Simulation summary

Experimentally, BiBr (C2/m) has a volume of 33.90 Å³/atom (diffraction). Within r2SCAN+D4, α-bismuth(I) bromide (#12) is found to have an average volume per atom of 35.5 Å³ per atom.

sodium cobalt beryllium hydride (NaCoBeH₆) (#156) was studied in DFT-r2SCAN, where its largest squared coupling factor of the longitudinal thickness mode equals 6.9 %, its maximum longitudinal piezoelectric stress coefficient equals 0.53 C m⁻², its hydrostatic piezoelectric strain constant equals 11.8 pC/N and its lowest principal piezoelectric d coefficient (E ∥ polar axis) equals 2.7 pC/N.